Simulation summary

Compound & Symmetry & Functional & Volume [A^3/atom] & lab value \\
\hline
Sr$_2$SiGeF$_2$ & Cm & PET-MAD-S 1.6+D3(BJ) (machine-learned potential) & 20.1 & - \\
Ag$_{5}$AlPd$_{3}$ & Imm2 & r²SCAN & 16.1 & - \\
In$_2$Ag$_{12}$AlGa & I4/mmm & PET-MAD-S 1.6 (machine-learned potential) & 17.7 & - \\
CoNi2Al4 & R-3m & MACE-MPA-0 (machine-learned potential) & 13.2 & - \\
Pb2SSe & I41/amd & r2SCAN+rVV10 & 27.6 & - \\
Mg4SeSTe2 & I-4, tetragonal & LDA & 27.5 & - \\
ZrNiPt7 & Fmm2 & r²SCAN & 15.3 & - \\
SrPd2GaSn & P4/nmm & PET-MAD-S 1.6 (machine-learned potential) & 21.8 & - \\
AuIrNb$_{5}$V & Pmm2 & SOGGA & 16.3 & - \\
As$_{3}$Nb$_{4}$PRh$_{4}$ & Pm & GGA-PBEsol & 14.8 & - \\
Hf$_{4}$Mo$_{3}$Nb$_{4}$Ta & I4mm & PET-OMat-S (machine-learned potential) & 18.9 & - \\
Ba$_{2}$S$_{4}$SeSi & Cm & r²SCAN & 28.0 & - \\
AgLaOSe & P4/nmm & LDA & 18.8 & - \\
H$_{4}$PdRb$_{2}$ & I4/mmm & AM05 & 21.6 & H4PdRb2 (P42/mnm): volume = 20.60 Å³/atom (diffraction) \\
Hf$_{5}$Se$_{7}$Te & Cm & r²SCAN & 23.8 & - \\
CaPRu$_{2}$Si & Fmm2 & GGA-PBEsol & 16.0 & - \\
Mg$_{2}$N$_{3}$Nb & C2/c & GGA-PBEsol & 12.2 & - \\
INaO$_{6}$Sr$_{2}$ & Fm-3m & HSEsol & 13.0 & - \\
Br$_{2}$ClTl$_{3}$ & Immm & HSE & 37.3 & - \\
cadmium(II) selenide & P4$_{2}$/mnm & HSE & 30.5 & CdSe (P63mc): volume = 28.05 Å³/atom (diffraction) \\
AuMnZr$_{6}$ & Cmmm & GGA-PBEsol & 19.7 & - \\
O$_{8}$SiSn$_{3}$ & Immm & rigid-ion Morse (force field) & 11.1 & - \\
Fe$_{4}$GeSi$_{3}$ & Im-3m & SCAN & 10.4 & - \\
GaIr$_{4}$MoRh$_{2}$ & P4/mmm & r²SCAN & 14.1 & - \\